HSE06@PBE run on H₂NaO₂Rb (Pm) finished: calculated band-gap energy = 4.34 eV
HSEsol run on CdCu₂O₄Sn (C2/m), +1.5% (001) biaxial strain, out-of-plane dimension fixed finished: calculated band-gap energy = 1.26 eV
HSE06 run on LaO₆Sc₂Y (P4/mmm) finished: calculated band-gap energy = 3.99 eV
LDA run on ordered Ge₀.₃₇₅Si₀.₆₂₅ (Cm), pressure: 8 GPa (remark: doubtful: the gap is so narrow that the bands may be crossed or inverted) finished: calculated band-gap energy = 0.07 eV
HSE06@PBE run on ordered Sn₀.₅Si₀.₅O₂ (Pc), under biaxial strain of +3% in the (001) plane finished: calculated band-gap energy = 5.00 eV
PBE run on Pb2ZrTiO6 (I4mm), +2% biaxial strain in the (001) plane finished: calculated band-gap energy = 2.19 eV
MS2 run on MgTc4O8 (R-3m), on the lattice of MgMn4O8 finished: calculated band-gap energy = 0.00 eV
LDA run on CeSb (Fm3̄m), under biaxial strain of +2% in the (001) plane finished: calculated band-gap energy = 0.00 eV [expt.: unstrained CeSb (Fm-3m): band gap = 0 eV (a metal, no gap)]
LDA run on HfSSe₃Zr (P3m1), under biaxial strain of -1.5% in the (0001) plane finished: calculated band-gap energy = 0.00 eV
PBE run on ordered Ga₀.₅Al₀.₅As (P3m1) finished: calculated band-gap energy = 0.75 eV
HSE06 run on ordered Sc₀.₅Ga₀.₅N (P3m1) finished: calculated band-gap energy = 3.29 eV
HSE06@PBE run on HgO₄S (F4̄3m), pressure: 4 GPa finished: calculated band-gap energy = 4.13 eV [expt.: HgO4S (Pmn21) at ambient pressure: band gap = 4.13 eV (298 K, UV-Vis-NIR transmittance)]
HSE06@PBE run on GaIn₃SSe₃ (P3m1) finished: calculated band-gap energy = 1.04 eV
HSE06@PBE run on cotunnite (Cl₂Pb), +3.6% (010) biaxial strain, out-of-plane dimension fixed finished: calculated band-gap energy = 4.76 eV [expt.: unstrained Cl2Pb (orthorhombic, Pnma): band gap = 4.86 eV (5 K, from n=1 and n=2 excitons, assumed hydrogenic, exciton series)]
r2SCAN+rVV10 run on CSiSn₈ (Imm2) finished: calculated band-gap energy = 0.00 eV
HSE06@PBE run on ordered Cd₀.₅Zn₀.₅S (P3m1) finished: calculated band-gap energy = 2.17 eV